formula; space group; case; method; remark; result; experiment
Al₃In₃Ag₂Co₂; Pm, No. 6; -; PBEsol; -; "unit cell dimension a 5.280 Å; unit cell dimension b 4.174 Å; c-axis lattice parameter 7.866 Å; mass density 7.270 g/cm3; mean distance to the closest neighbouring atom 2.506 Å; conventional unit-cell parameter β 90.11 degrees"; -
Ga3AlO6; Cm; +1% biaxial strain in the (100) plane, other dimensions held; GFN1-xTB (tight binding); -; "strain energy per atom 1.817 meV/atom; mean in-plane stress (negative in compression) 2.574 GPa"; -
Al₂LuLaO₆; I-42m, No. 121; biaxial ε∥ = -1%, (001) plane; PBEsol; -; calculated direct gap Eg,dir 3.719 eV; -
WN; P63mc; -; SevenNet-l3i5 (machine-learned potential); -; cell volume per atom 11.9 Å³ per atom; WN (P-6m2): volume = 10.23 Å³/atom (diffraction)
4H-SiC; P63mc; +4.5% biaxial strain in the (0001) plane; PBE; -; "unit cell dimension a 3.233 Å; c-axis lattice parameter 10.05 Å; mass density 2.927 g/cm3; mean distance to the closest neighbouring atom 1.907 Å; minimum distance from C to its nearest neighbors 1.904 Å; first-shell C bond distance (max.) 1.964 Å"; "unstrained SiC (4-layer polytype, P63mc): density = 3.21 g/cm³ (ceramic, sintered, mixed 4H/6H, powder with 0.6 wt% O); unstrained SiC (4H, P63mc): a = 3.08 Å (may contain about 1 at% Al, X-ray diffraction)"
CuAl; R-3m, No. 166; uniaxially strained by -1.2% along [0001]; PBEsol; -; min. optical phonon freq. at Γ (imag. as negative) 177.5 cm-1; -
ordered Hf₀.₅Zr₀.₅Se₂; P-4m2, No. 115; same cell size and shape as HfTiSe₄; PBE; -; "mean distance to the closest neighbouring atom 2.652 Å; ⟨dNN⟩ (Zr site, 4-fold coordination) 2.658 Å"; -
Sc₄YN₅; C2/m, No. 12; -; mBJ; doubtful; electron effective mass m* 0.33 mₑ; -
Hf3TiO8; P-4m2; at 4 GPa; PBE0; -; calculated VBM–CBM gap 4.52 eV; -
CoPd; Cmmm; -; PW91; -; total magnetic moment per atom 1.08 μB/atom; CoPd (phase not stated): saturation moment per atom = 1.16 μB
ordered Hf₀.₂₅Zr₀.₇₅O₂; I-42m, No. 121; -; PBEsol; doubtful; hole effective mass (harmonic mean over directions) 1.504 mₑ; -
LiNaB₂F₈; Amm2, No. 38; -; HSE06@PBE; -; calculated VBM–CBM gap 10.47 eV; -
PdFeV₆; Pm-3, No. 200; -; SevenNet-l3i5 (machine-learned potential); -; cell volume per atom 13.2 Å³ per atom; -
Mo₄W₃Al; P2, No. 3; sheared by +2.4% between the [010] and [100] axes; EAM (force field); -; "strain energy per atom 2.922 meV/atom; shear stress τ 2.428 GPa"; -
Pb₂SiGeO₈; Pm, No. 6; -; SevenNet-l3i5+D3(BJ) (machine-learned potential); without LO-TO splitting; maximum zone-center phonon frequency (no LO-TO splitting) 807 cm-1; -
Bi₂HfSrSb₄; P4/mmm, No. 123; +3% (001) biaxial strain, out-of-plane dimension fixed; r2SCAN; doubtful: it includes the strain energy of another functional's geometry; strain energy per atom -7.690 meV/atom; -